Computed values

Crystal & Space group & Case & Theory & Remark & Result & expt. \\
\hline
La2TaN3O & #71 & - & HSE06 & - & calculated smallest direct gap 1.263 eV; hole mass (harmonic mean over directions) 0.383 m_e; shear modulus (Hill average) 104.4 GPa; Young's modulus (Hill average) 265.7 GPa; Poisson's ratio (Hill average) 0.273; longitudinal speed of sound in a polycrystal 6.332 km/s & - \\
Y4FeRuCo2 & #6 & +1.5% biaxial strain in the (010) plane, other dimensions held & HSE06 & doubtful: the cell isn't fully relaxed & calculated band gap 0.00 eV & - \\
CrOF2 & #15 & - & PBEsol+DMFT & - & largest lasting moment of a d shell in the paramagnet 1.942 μB; largest instantaneous moment of a d shell 2.340 μB & - \\
PbHgSe2 & #26 & - & r2SCAN & - & mean electron mass 0.47 m_e & - \\
As & #221 & - & HSE06 & - & volume 19.5 Å³/atom & As (R-3m): volume = 21.52 Å³/atom (299 K, diffraction) \\
hR24-WB3 & #166 & - & PET-OMat-S (machine-learned potential) & - & volume 9.2 Å³/atom & - \\
FeCoIn & #194 & - & WC & - & density of states within about 0.2 eV of the Fermi level 0.851 states/eV per atom; spin polarisation near the Fermi level -35.44 %; largest spin moment on one atom 2.499 μB & - \\
Hf3Ni3Ge2Si & #189 & +1.2% biaxial strain in the (10-10) plane & r2SCAN & - & volume 15.0 Å³/atom & - \\
Ca2VO4 & #122 & spins alternating (001) planes & HSE06 & - & net moment 0.00 μB/atom & - \\
CaIn2S4 & #160 & - & LDA & - & mean electron mass 0.22 m_e & - \\
Heusler CrNi2Al & - & - & PBEsol+DMFT & - & largest lasting moment of a d shell in the paramagnet 3.456 μB; largest instantaneous moment of a d shell 3.707 μB & - \\
CH6BF4N3 & #160 & at 6 GPa & GAM & - & calculated smallest direct gap 5.713 eV & CH6BF4N3 (R3m) at ambient pressure: optical gap = 6.42 eV (UV transmission cut-off edge) \\
Li4MnTe4 & #121 & - & PBEsol+SOC & - & density of states within about 0.2 eV of the Fermi level 0.399 states/eV per atom; largest spin moment on one atom 3.315 μB; largest orbital moment on one atom, in size 0.142 μB & - \\
Sn3SeTe2 & #156 & P3m1 order with 33% unlike pairs & PET-OMat-S (machine-learned potential) & - & energy relative to the P-3m1 order with 33% unlike pairs -0.487 meV/atom & - \\
Cu3AuAg2Zn8 & #6 & at 2.5 GPa & OFR2 & - & calculated band gap 0.00 eV & - \\
W2NbS6 & #187 & - & r2SCAN+D3(BJ) & - & density of states within about 0.2 eV of the Fermi level 0.301 states/eV per atom & - \\